First-principles data

[revTPSS] orthorhombic TiPdGe [Pnma]: average DOS within approximately ±0.4 eV of the Fermi level = 0.455 states/eV per atom
[MS2] cubic BaSnO3 [Pm-3m]: atomic volume = 14.1 Å3/atom [observed: volume 13.87 Å³/atom (diffraction)]